Simulation summary

Ruddlesden-Popper ZrBa2O4; r²SCAN, without spin-orbit coupling, averaged at 300 K, over all directions; ⟨m_h*⟩ 1.98 m₀
HfYN2 (space group R-3m); the Boltzmann equation for a metal (on r²SCAN's electron-phonon coupling, with PBEsol's spin-orbit correction); electron MFP at 300 K (r²SCAN, incl. SOC correction if any) 9.8 nm; intrinsic (phonon-limited) resistivity ρ at 300 K 12.51 μΩ cm; r2SCAN square-wire resistivity ρ (w = 8 nm, T = 300 K, any SOC correction included) 26.6 μΩ cm; Drude relaxation time at 300 K (r2SCAN, with any spin-orbit correction) 9.5 fs; resistivity along the most resistive direction divided by that along the least resistive (r²SCAN, any spin-orbit correction included) 1.14; electrical resistivity due to phonon scattering at 300 K in the direction of highest conductivity (r²SCAN plus any spin-orbit coupling correction) 11.50 μΩ cm
Hf3Se2 (space group P63/mmc), (10-12) surface plane; r²SCAN+rVV10; surface formation energy 1.85 J/m2
In10CuAgS16 (space group P-4m2); perturbation theory (r²SCAN); ε_∞ (AMSET input) 7.3
Sr12Co10O27 (space group P1), gap: own, wavelength: 365, period: 100, width: 30, height: 150; Meep, on r²SCAN+U; WGP ER (λ = 365 nm) 5.9 dB; 365 nm transmittance as a wire-grid polarizer 83 %
InAlSeS2 (space group Cc); DD-RSH-CAM with spin-orbit coupling; computed bandgap 3.55 eV
Nb2TaC2 (space group R-3m), (0001) surface plane; r²SCAN; surface formation energy 2.46 J/m2
Hf3LaN4 (space group R-3m); r²SCAN; rigidity modulus 154.8 GPa; Young's modulus 377 GPa
VNb4CaO12 (space group P1); r²SCAN+U; rigidity modulus 56 GPa; Young's modulus 144 GPa
Cd3PCl3 (space group Pm); at 0 K, r²SCAN; largest clamped electro-optic coefficient 6.75 pm/V; clamped (n³r)_max 53.4 pm/V; largest clamped electro-optic figure of merit n³r/ε with ε along the field 7.21 pm/V
chalcopyrite MgSiP2; HSEsol; electronic contribution to the dielectric constant 7.59; lowest zone-center optical phonon frequency 127 1/cm; maximum zone-center phonon frequency with LO-TO splitting 539 1/cm [experiment: electronic permittivity 7.423 (single crystal, in the basal plane, ellipsometry)]
pyrochlore La2Hf2O7 (space group Fd-3m); HSE; lattice thermal conductivity (LTC) along the highest-LTC direction, HSE06-BTE, 300 K 2.43 W/(m·K)